compound & symmetry & case & experiment & theory & remark & top zone-centre optical mode [cm⁻¹] \\
\hline
inverse perovskite LiSrH$_{3}$ & - & - & - & PET-OMat-S (machine-learned potential) & without LO-TO splitting & 1074 \\
hexagonal-diamond Ge & - & +4.5% shear strain between [1-100] and [0001] & unstrained Ge (4-layer polytype, P63/mmc): highest zone-centre phonon 299 cm⁻¹ (powder, Raman) & GFN1-xTB (tight binding) & without LO-TO splitting & 234 \\
Hf$_{2}$NS & Pmm2 & - & - & MACE-MPA-0 (machine-learned potential) & without LO-TO splitting & 353 \\
TiRuIrAl & P4mm & +2% uniaxial strain along [110] & - & GGA-PBEsol & without LO-TO splitting & 408 \\
cuprite Cu$_{2}$O & - & - & highest zone-centre phonon 605 cm⁻¹ (cuprite, single crystal, infrared reflectance with Kramers-Kronig transformation) & r²SCAN & without LO-TO splitting & 654 \\
YIn$_{4}$N$_{5}$ & I4/m & - & - & PET-OMAD-S+D3(BJ) (machine-learned potential) & without LO-TO splitting & 546 \\
cubic antiperovskite Ba$_{3}$NBi & - & - & - & r²SCAN & without LO-TO splitting & 109 \\
InSbSTe$_{2}$ & R3m & - & - & SevenNet-0+D3(BJ) (machine-learned potential) & without LO-TO splitting & 207 \\
ordered Ga$_{0.5}$Al$_{0.5}$As & P$\bar{4}$m2 & on the lattice of GaAlP2 & - & GGA-PBE & without LO-TO splitting & 408 \\
alpha-Sn & Fd-3m & +0.8% uniaxial strain along [001] & Sn (alpha (diamond cubic), Fd-3m): highest zone-centre phonon 196.7 cm⁻¹ (film, 300 K, Raman mapping) & PET-OMAD-S (machine-learned potential) & without LO-TO splitting & 184 \\
wurtzite GaAs & P63mc & - & GaAs (P63mc): highest zone-centre phonon 267 cm⁻¹ (nanostructure, Raman scattering at room temperature) & GGA-PBEsol & without LO-TO splitting & 264 \\
ScCu$_{2}$GaO$_{4}$ & P$\bar{3}$m1 & at 3 GPa & - & GGA-PBEsol & without LO-TO splitting & 761 \\
Ca$_{2}$TiNbO$_{6}$ & P4/mmm & - & - & MACE-MPA-0 (machine-learned potential) & without LO-TO splitting & 611 \\
layered hexagonal ScN & - & - & ScN (Fm-3m): highest zone-centre phonon 340.7 cm⁻¹ (film, spectroscopic ellipsometry) & GGA-PBEsol & without LO-TO splitting & 501 \\
w-BN & P6$_{3}$mc & +1.5% biaxial strain in the (0001) plane, other dimensions held & unstrained BN (hexagonal, AA' stacking, P63/mmc): highest zone-centre phonon 1367 cm⁻¹ (infrared spectroscopy) & GGA-PBE & without LO-TO splitting & 1096 \\
nickeline (NiAs) & - & - & - & PET-OMat-S (machine-learned potential) & without LO-TO splitting & 272 \\
ordered Sn$_{0.25}$Si$_{0.75}$C & P$\bar{4}$3m & +1% uniaxial strain along [111] & - & PET-MAD-S 1.6 (machine-learned potential) & without LO-TO splitting & 825 \\
wurtzite InSb & - & +3.6% biaxial strain in the (11-20) plane & unstrained InSb (zincblende, F-43m): highest zone-centre phonon 179.6 cm⁻¹ (300 K, polarized micro-Raman) & PET-OMAD-S+D3(BJ) (machine-learned potential) & without LO-TO splitting & 172 \\
Ga2NCl & P3m1 & - & - & rVV10 & without LO-TO splitting & 632 \\
wurtzite CdSe & P6$_{3}$mc & - & - & PET-MAD-S 1.6 (machine-learned potential) & without LO-TO splitting & 183 \\
In$_{2}$NAs & Pmn2$_{1}$ & +3.6% biaxial strain in the (001) plane & - & PBE+D3(BJ) & without LO-TO splitting & 459 \\
ordered AlP$_{0.8}$As$_{0.2}$ & Imm2 & - & - & PET-OMat-S+D3(BJ) (machine-learned potential) & without LO-TO splitting & 454 \\
NbWMo$_{2}$Si$_{8}$ & I$\bar{4}$m2 & - & - & PET-OMAD-S (machine-learned potential) & without LO-TO splitting & 406 \\
WS$_{2}$ & - & ultrathin sheet, +1% biaxial strain in its plane & - & r²SCAN & without LO-TO splitting & 431 \\
zinc-blende Si$_{0.5}$Ge$_{0.5}$ & - & +2.4% biaxial strain in the (110) plane & Si0.5Ge0.5 (diamond-type random alloy, Fd-3m): highest zone-centre phonon 490 cm⁻¹ (film, 300 K, Raman scattering) & PET-OMAD-S (machine-learned potential) & without LO-TO splitting & 393 \\
wurtzite AlSb & - & +3% shear strain between [1-100] and [0001] & unstrained AlSb (F-43m): highest zone-centre phonon 319 cm⁻¹ (infrared reststrahlen reflectivity) & GGA-PBEsol & without LO-TO splitting & 319 \\
Bi$_{4}$Te$_{2}$Se & R$\bar{3}$m & -0.8% uniaxial strain along [1-100] & - & PBE+D3(BJ) & without LO-TO splitting & 141 \\
ordered MoS$_{1.5}$Te$_{0.5}$ & Imm2 & - & - & MACE-MPA-0+D3(BJ) (machine-learned potential) & without LO-TO splitting & 465 \\
CO$_{2}$ & C222$_{1}$ & - & CO2 (alpha-CO2 (cubic), Pa-3): highest zone-centre phonon 2344 cm⁻¹ (film, 65 K, infrared transmission spectroscopy) & GGA-PBEsol & without LO-TO splitting & 1257 \\
t-HfO$_{2}$ & - & -1% biaxial strain in the (001) plane & unstrained HfO2 (P21/c): highest zone-centre phonon 773 cm⁻¹ (Raman scattering) & GGA-PBE & without LO-TO splitting & 680 \\
RbKSn$_{2}$O$_{3}$ & R$\bar{3}$m & - & - & GGA-PBEsol & without LO-TO splitting & 679 \\
CsCl-type RuAl & - & +1.5% biaxial strain in the (001) plane & - & GGA-PBEsol & without LO-TO splitting & 314 \\